We ran MACE-MPA-0 (machine-learned potential) on RbCrSnSe$_4$ (space group P1, No. 1) and found that its V/N is 30 Å^3/atom.

We ran rVV10 on C$_{22}$H$_{19}$NOSe (space group P1, No. 1) (at a pressure of 1 GPa) and found that its min. optical phonon freq. at Γ (imag. as negative) is 44.77 cm-1.

When BaCaAl$_4$Se$_4$Te$_4$ (space group C222, No. 21) is calculated with vdW-DF-C09, the E$_f$ is -1.1 eV atom⁻¹.

We ran HSE on NbAuIn (space group P6$_3$/mmc, No. 194) and found that its density of states N(E) averaged over approximately E$_F$ ± 0.2 eV is 0.623 states/eV per atom, its Voigt–Reuss–Hill shear modulus is 54.71 GPa, its Young's modulus (Voigt–Reuss–Hill average) is 146.7 GPa, its C$_{11}$ is 233.8 GPa, its C$_{12}$ is 158.7 GPa and its C$_{13}$ is 84.60 GPa.

In experiments on CS14 (R-3m), the volume is 25.30 Å³/atom (diffraction). We ran r2SCAN+D4 on CS$_{14}$ (space group R$\bar{3}$m, No. 166) and found that its V/N is 26 Å^3/atom.

We ran HSE on TiSnPtS$_6$ (space group P3m1, No. 156) (-1.6% (0001) biaxial strain) and found that its theoretical direct band gap is 1.357 eV.

When RuGeO$_4$ (space group Cmmm, No. 65) is calculated with BEEF-vdW, the bulk modulus K is 207 GPa.

When Sr$_6$TaSe$_8$ (space group Fm$\bar{3}$m, No. 225) is calculated with SevenNet-0 (machine-learned potential), the polycrystalline longitudinal sound velocity is 3.426 km s⁻¹, the S-wave velocity of the polycrystalline material is 1.888 km s⁻¹ and the Debye temperature from elastic constants is 197.3 K.

We ran GGA-PBEsol on Cs$_4$RbCuSb$_2$ (space group R$\bar{3}$m, No. 166) (uniaxial strain ∥ [1$\bar{1}$00]: +2%, transverse dimensions constant) and found that its electron effective mass is 0.19 m_0.

When MgPbZn$_4$Te$_6$ (space group P3m1, No. 156) (lattice fixed to that of MgHgZn$_4$Te$_6$) is calculated with DD-r2SCANH, the theoretical direct band gap is 1.776 eV.

We ran HSE on Li6PO5Br (space group F-43m) (+0.5% biaxial strain in the (001) plane) and found that its theoretical direct band gap is 7.058 eV, its ΔE vs. the undeformed cell is 0.117 meV/atom and its average in-plane normal stress (+ tensile, − compressive) is 0.594 GPa.

When FeCoNi$_6$ (space group P4/mmm, No. 123) is calculated with r²SCAN, the min. optical phonon freq. at Γ (imag. as negative) is 152.3 cm-1.

We ran SevenNet-l3i5 (machine-learned potential) on Ru3Sn4 (space group R-3m) and found that its V/N is 19 Å^3/atom.

We ran GGA-PBEsol on double perovskite Cs2CuBiCl6 (space group Fm-3m) and found that its E$_f$ is -1.4 eV atom⁻¹.

We ran HSE on BaSr$_3$O$_4$ (space group Pm$\bar{3}$m, No. 221) and found that its theoretical direct band gap is 3.915 eV.

When BaMg$_6$Ag$_4$ (space group P$\bar{6}$m2, No. 187) is calculated with HSE, the theoretical band gap E$_g$ is 0.0 eV.

When C32H22CuN8O4S4 (space group P1) (at 2 GPa) is calculated with r2SCAN+D3(BJ), the electron effective mass is 2.55 m_0.

We ran r2SCAN+D3(BJ) on ZnTeSe$_2$ (space group C2/m, No. 12) and found that its theoretical band gap E$_g$ is 0.0 eV.

When NiAg$_2$Cu$_2$Ir$_2$ (space group P1, No. 1) (P1 ordered phase, 68% dissimilar pairs) is calculated with MACE-MPA-0 (machine-learned potential), the E$_f$ is 0.3 eV atom⁻¹.

When CdGeTeO$_6$ (space group P$\bar{3}$1m, No. 162) is calculated with r²SCAN, the ρ is 5.946 g/cm^3, the average nearest-neighbor distance ⟨d$_{NN}$⟩ is 1.955 angstrom, the lattice parameter a is 5.173 angstrom and the lattice constant c is 9.849 angstrom.

When Ag2GaO4 (space group I41/a) is calculated with r²SCAN (remark: doubtful: the average over energy may be far from the value at the Fermi level itself, and can even change the other way), the density of states N(E) averaged over approximately E$_F$ ± 0.4 eV is 0.497 states/eV per atom.

In the lab, C10H8 (P21/c) at ambient pressure shows a band gap of 5.0 eV (lower end of the quoted range of measured gaps). When C$_{10}$H$_8$ (space group P2$_1$/c, No. 14) (at a pressure of 1.5 GPa) is calculated with r2SCAN+D3(BJ), the theoretical band gap E$_g$ is 3.0 eV.

We ran PET-OMat-S+D3(BJ) (machine-learned potential) on KHBr$_2$ (space group R$\bar{3}$m, No. 166) and found that its E$_f$ is -1.2 eV atom⁻¹.

When Lu₃CuSnSe₇ (space group #173) is calculated with r²SCAN, the direction-averaged hole mass m$_h$ (harmonic mean) is 0.720 m_0.

We ran PBEsol+DMFT on Mn2CoIn (space group F-43m) and found that its max. long-lived d moment (PM state) is 3.288 μ_B and its largest instantaneous d-electron local moment is 3.505 μ_B.

When NbMoGa$_6$ (space group P4/mmm, No. 123) is calculated with r2SCAN+rVV10, the magnetic moment is 0.1 μB per atom.

We ran PET-MAD-S 1.6 (machine-learned potential) on In$_3$BiTe$_4$ (space group I4/mmm, No. 139) and found that its C$_{44}$ is 9.35 GPa, its isotropic Poisson ratio (VRH) is 0.325, its polycrystalline longitudinal sound velocity is 2.898 km s⁻¹, its S-wave velocity of the polycrystalline material is 1.476 km s⁻¹ and its Debye temperature from elastic constants is 155.6 K.

When SnTeS$_4$ (space group P2/m, No. 10) (sheared by +3% between the [100] and [010] axes) is calculated with DFT-LDA, the electron effective mass is 0.43 m_0.

We ran MN12-SX on Sb3NbO7 (space group C2221) and found that its theoretical direct band gap is 2.283 eV.

In the lab, unstrained CsPbBr3 (Pnma) shows a volume of 39.66 Å³/atom (293 K, diffraction). When tetragonal CsPbBr$_3$ (uniaxial strain ∥ [001]: -2%) is calculated with PET-MAD-S 1.6 (machine-learned potential), the V/N is 40 Å^3/atom.

Measurements on AlAs (P63/mmc) find a bulk modulus of 73 GPa (NiAs type, high-pressure phase, extrapolated to zero pressure, EDXD). When NiAs-type AlAs (space group P6$_3$/mmc, No. 194) is calculated with GGA-PBEsol, the bulk modulus K is 91 GPa.

We ran r²SCAN on Li$_2$HgSiSSe$_3$ (space group Cm, No. 8) (Cm ordered phase, 67% dissimilar pairs) and found that its V/N is 23 Å^3/atom.